Calculations on Be3Zn2SeTe4 (R3m) with r2SCAN yield a static k value of 9.
Calculations on ZnTa3B8 (P6/mmm) with SevenNet-0 (machine-learned potential) yield an E_form of -0.5 eV/atom.
Calculations on BiAsS3 (Pmn2_1) with r²SCAN+D3(BJ)-ATM yield a highest Gamma-point phonon wavenumber of the calculated cell of 371.4 cm⁻¹.
Calculations on V2CO (R3m) with revTPSS yield an E_form of -1.2 eV/atom.
Calculations on LaEuPo2 (P4/mmm) (+2.25% shear strain between [001] and [100]) with PBEsol+SOC yield a density of states within about 0.2 eV of the Fermi energy of 0.682 states/eV per atom, a maximum local spin moment of 6.586 μB and a largest absolute orbital contribution to an atom's magnetic moment of 0.141 μB.
Calculations on ordered Hf0.5Ti0.5C (Pmmn) with r2SCAN yield an intrinsic resistivity at 300 K of 16 uOhm cm.
With PET-MAD-S 1.6 (machine-learned potential), we obtain for ordered In0.75Ga0.25As0.75Sb0.25 (Pm) an isotropic shear modulus μ (Hill approximation) of 25.74 GPa, a polycrystalline Young's modulus (Hill) of 66.43 GPa, a Poisson's ratio (Hill) of 0.290, a theoretical Vickers hardness (Hv, empirical model) of 3.887 GPa, a longitudinal sound velocity vl (polycrystalline) of 3.970 km/s and a S-wave velocity of the polycrystalline material of 2.158 km/s.
With HSE06, we obtain for BeMgCd2Te4 (P-42m) (+0.8% (001) biaxial strain) a calculated lowest direct band-gap energy E_dir of 2.329 eV.
With r²SCAN+D3(BJ), we obtain for laitakarite (Bi4Se3) (R-3m) (-3% uniaxial strain along [1-100]) a calculated band gap Eg of 0.0 eV.
With rVV10, we obtain for NbN2F4 (P-1) an E_form of -2.1 eV/atom.
Calculations on Pb3CaTe4 (Cmmm) with r2SCAN (remark: doubtful) yield a directional harmonic mean hole mass ⟨1/mh*⟩⁻¹ of 0.139 m_e.
With PBEsol+U+SOC, we obtain for MgMn2P2 (P-3m1) a density of states within about 0.2 eV of the Fermi energy of 0.697 states/eV per atom, a maximum local spin moment of 1.080 μB and a largest absolute orbital contribution to an atom's magnetic moment of 0.002 μB.
Calculations on Li2ScBO4 (I-4) with SevenNet-0 (machine-learned potential) yield a V/N of 10 A^3/atom.
Calculations on TaNO (I41md) with PBEsol yield a calculated lowest direct band-gap energy E_dir of 1.904 eV. Measurements on TaNO (C2/m) find a smallest direct gap of 2.59 eV (powder, optical).
With r2SCAN, we obtain for ordered Sn0.375Ge0.625 (Cm) a mean nearest-neighbour (NN) distance of germanium for a coordination number of 4 of 2.591 Å and a mean nearest-neighbour (NN) distance of tin for a coordination number of 4 of 2.635 Å.
With HSE06, we obtain for ordered PbSe0.25S0.5Te0.25 (C2/m) a crystallographic density Dx of 7.835 g/cm3, a mean distance to the closest neighbouring atom of 3.038 Å, an a of 14.44 Å, a cell length b of 4.350 Å, a unit-cell edge length c of 7.530 Å and a conventional unit cell angle β of 99.94 °.